Computed values

Calculations on GaAlNAs (space group P3m1, no. 156) ((0001) biaxial strain, ε = +0.8%) with DFT-PBEsol yield a mean atomic volume of 16.2 Å³ per atom.
With WC, we obtain for NiCu7 (space group Fm-3m) a mean atomic volume of 11.1 Å³ per atom.
Calculations on BaPbZr2O6 (barium lead zirconium oxide) (space group P4/mmm, no. 123) with DFT-PBEsol yield a mean atomic volume of 14.4 Å³ per atom.
With PET-OMat-S (machine-learned potential), we obtain for Zr2GeSiO8 (space group I-4) (-1.6% uniaxial strain along [100]) a mean atomic volume of 10.4 Å³ per atom.
Calculations on GaBP2 (space group P-4m2, no. 115) with DFT-r2SCAN yield a mean atomic volume of 15.6 Å³ per atom.
With MACE-MPA-0 (machine-learned potential), we obtain for C15 SrIr2 a mean atomic volume of 19.4 Å³ per atom.
With DFT-PBEsol, we obtain for Pb3ZrTi2O9 (lead zirconium titanium oxide) (space group Cmmm, no. 65) a mean atomic volume of 12.8 Å³ per atom.
With rigid-ion Morse (force field), we obtain for MgZn4O5 (space group P3m1) (P3m1 order with 20% unlike pairs) a mean atomic volume of 11.7 Å³ per atom.
Calculations on ordered NaBr0.75Cl0.25 (space group Pm-3m, no. 221) ((001) biaxial strain, ε = +1%) with SCAN yield a mean atomic volume of 25.0 Å³ per atom.
With SevenNet-l3i5 (machine-learned potential), we obtain for HfSnGe2O8 (space group I-4, no. 82) a mean atomic volume of 10.7 Å³ per atom.
With DFT-PBEsol, we obtain for cubic perovskite PbSnO3 (space group Pm-3m) (at 4 GPa) a mean atomic volume of 13.1 Å³ per atom. When PbSnO3 (Fd-3m) at ambient pressure is measured, the volume is 15.39 Å³/atom (diffraction).
Calculations on TiIrSi2 (titanium iridium silicide) (space group P21/m, no. 11) ((001) biaxial strain, ε = +1%) with DFT-PBEsol yield a mean atomic volume of 14.1 Å³ per atom.
Calculations on HfZrTiN3 (hafnium zirconium titanium nitride) (space group C2/m, no. 12) with MACE-MPA-0 (machine-learned potential) yield a mean atomic volume of 11.2 Å³ per atom.
Calculations on Hf2ZrCN2 (space group I4/mmm, no. 139) with DFT-PBEsol yield a mean atomic volume of 11.8 Å³ per atom.
With DFT-PBEsol, we obtain for YLuO3 (yttrium lutetium oxide) (space group R32, no. 155) a mean atomic volume of 13.9 Å³ per atom.
Calculations on Ba2ZrTiO6 (space group P4/mmm) (at 5 GPa) with rigid-ion Morse (force field) yield a mean atomic volume of 13.5 Å³ per atom.
Calculations on ordered Ta0.5Nb0.5C (space group P-6m2, no. 187) with DFT-PBE yield a mean atomic volume of 13.2 Å³ per atom.
With MACE-MPA-0 (machine-learned potential), we obtain for the Lu-V-Ag compound LuVAg (space group Fmm2, no. 42) (remark: doubtful: it relaxed to a cell whose proportions differ from the given one's by over 8%) a mean atomic volume of 20.0 Å³ per atom.
Calculations on Fe2GaP (iron gallium phosphide) (space group P21, no. 4) with DFT-PBEsol yield a mean atomic volume of 11.4 Å³ per atom.
Calculations on ordered Sn0.5Ge0.5O2 (space group P2/c, no. 13) ((001) biaxial strain, ε = -2%) with PET-MAD-S 1.6 (machine-learned potential) yield a mean atomic volume of 10.2 Å³ per atom.
Calculations on SrZrGe2Si2 (space group Imm2, no. 44) with DFT-PBE yield a mean atomic volume of 21.6 Å³ per atom.
With MACE-MPA-0+D3(BJ) (machine-learned potential), we obtain for SnZnO2 (tin zinc oxide) (space group Pm, no. 6) (at p = 16 GPa) a mean atomic volume of 12.4 Å³ per atom.
With DFT-PBEsol, we obtain for beta-NaS (space group P63/mmc) (-1.5% biaxial strain in the (11-20) plane) a mean atomic volume of 21.1 Å³ per atom. In the lab, unstrained NaS (R-3m) shows a volume of 26.23 Å³/atom (diffraction).
With DFT-PBE, we obtain for GeSi5 (space group C2/m, no. 12) (-1% uniaxial strain parallel to [001]) a mean atomic volume of 20.8 Å³ per atom.
Calculations on Ta (space group Im-3m) (+3% biaxial strain in the (110) plane) with PET-OMat-S (machine-learned potential) yield a mean atomic volume of 18.6 Å³ per atom. When unstrained Ta (Im-3m) is measured, the volume is 18.06 Å³/atom (diffraction).
With DFT-PBEsol, we obtain for Ta2MoSi6 (tantalum molybdenum silicide) (space group C222, no. 21) a mean atomic volume of 14.0 Å³ per atom.
Calculations on HfVTi2O8 (hafnium vanadium titanium oxide) (space group Cmm2, no. 35) with PET-OMat-S (machine-learned potential) yield a mean atomic volume of 11.1 Å³ per atom.
With DFT-PBEsol, we obtain for ordered Cd0.25Zn0.75S0.75Se0.25 (space group P3m1, no. 156) a mean atomic volume of 21.3 Å³ per atom.
With PET-OMat-S (machine-learned potential), we obtain for the Mg-Co-Ni-Sn compound MgCo3Ni3Sn6 (space group Cmm2, no. 35) ((001) biaxial strain, ε = +1.6%) a mean atomic volume of 16.8 Å³ per atom.
With revPBE, we obtain for double perovskite Ba2CaOsO6 ((111) biaxial strain, ε = +0.75%) a mean atomic volume of 15.6 Å³ per atom. Experiment gives unstrained Ba2CaOsO6 (Fm-3m) a volume of 14.60 Å³/atom (diffraction).
Calculations on rock-salt tin(II) selenide (space group Fm-3m, no. 225) with rSCAN yield a mean atomic volume of 27.2 Å³ per atom. In experiments on it, the volume is 27.27 Å³/atom (diffraction).
Calculations on CdSn3O4 (space group Pm-3m) with DFT-PBEsol yield a mean atomic volume of 15.2 Å³ per atom.